DFT results

La2ZnTiO6 in R-3 was studied in CHGNet 0.3.0 (machine-learned potential), where its volume equals 13 Å³ per atom. In the lab, La2ZnTiO6 (P21/c) shows a volume of 12.33 Å³/atom (diffraction).
Within PBEsol, orthorhombic ordered In0.5Sc0.5N in Pna2_1 (+1.2% [100] uniaxial strain) is found to have a volume of 15 Å³ per atom.
trigonal Cu3 In7 Ni4 in P3m1 (5 GPa) was studied in PBE (remark: doubtful), where its volume equals 18 Å³ per atom.
tetragonal Br3 Li6 N1 in I4/m (-4.5% [100] uniaxial strain) was studied in CHGNet 0.3.0 (machine-learned potential), where its volume equals 18 Å³ per atom. Experimentally, unstrained Br3 Li6 N1 (Fm-3m) has a volume of 17.59 Å³/atom (diffraction).